{"compound": "TiMo6Ru", "space_group": "P4/mmm", "method": "DFT-r2SCAN", "remark": "the magnetic order is undecided", "maximum magnetic moment on an individual atom [μB]": 0.54, "magnetisation μ0M [T]": 0.10, "abs((N_↑ − N_↓)/(N_↑ + N_↓)) at EF [%]": 9, "energy advantage of parallel spin alignment over the best alternative arrangement [meV per magnetic atom]": 1}
{"compound": "orthorhombic Ag2FeGeS4", "space_group": "Pmn2_1", "method": "DFT-r2SCAN", "maximum magnetic moment on an individual atom [μB]": 3.25, "magnetisation μ0M [T]": 0.00, "energy advantage of parallel spin alignment over the best alternative arrangement [meV per magnetic atom]": -5}
{"compound": "monoclinic nickel chromium sulfide (NiCr2S4)", "space_group": "C2/m", "lab value": "ordered moment = 2 μB (monoclinic, for Cr, neutron diffraction)", "method": "DFT-r2SCAN", "remark": "the magnetic order is undecided", "maximum magnetic moment on an individual atom [μB]": 2.62, "magnetisation μ0M [T]": 0.00, "energy advantage of parallel spin alignment over the best alternative arrangement [meV per magnetic atom]": -69}
{"compound": "rhombohedral scandium iron germanide (ScFe6Ge4)", "space_group": "R-3m", "method": "DFT-r2SCAN", "maximum magnetic moment on an individual atom [μB]": 2.71, "magnetisation μ0M [T]": 0.00, "abs((N_↑ − N_↓)/(N_↑ + N_↓)) at EF [%]": 0.00, "energy advantage of parallel spin alignment over the best alternative arrangement [meV per magnetic atom]": -20}
{"compound": "orthorhombic intermetallic TiW", "space_group": "Cmmm", "method": "DFT-r2SCAN", "remark": "the magnetic order is undecided", "maximum magnetic moment on an individual atom [μB]": 0.10, "abs((N_↑ − N_↓)/(N_↑ + N_↓)) at EF [%]": 3}
{"compound": "Bi2Fe2In2O9", "space_group": "Pbam", "method": "r²SCAN+U", "maximum magnetic moment on an individual atom [μB]": 4.00, "magnetisation μ0M [T]": 0.00, "energy advantage of parallel spin alignment over the best alternative arrangement [meV per magnetic atom]": -17}
{"compound": "V5S8", "space_group": "C2/m", "lab value": "ordered moment = 1.5 μB (for V, neutron diffraction)", "method": "DFT-r2SCAN", "maximum magnetic moment on an individual atom [μB]": 1.77, "magnetisation μ0M [T]": 0.00, "energy advantage of parallel spin alignment over the best alternative arrangement [meV per magnetic atom]": -3}
{"compound": "monoclinic sodium vanadium oxide (NaV3O7)", "space_group": "C2", "method": "r²SCAN+U", "maximum magnetic moment on an individual atom [μB]": 1.45, "magnetisation μ0M [T]": 0.17, "energy advantage of parallel spin alignment over the best alternative arrangement [meV per magnetic atom]": 4}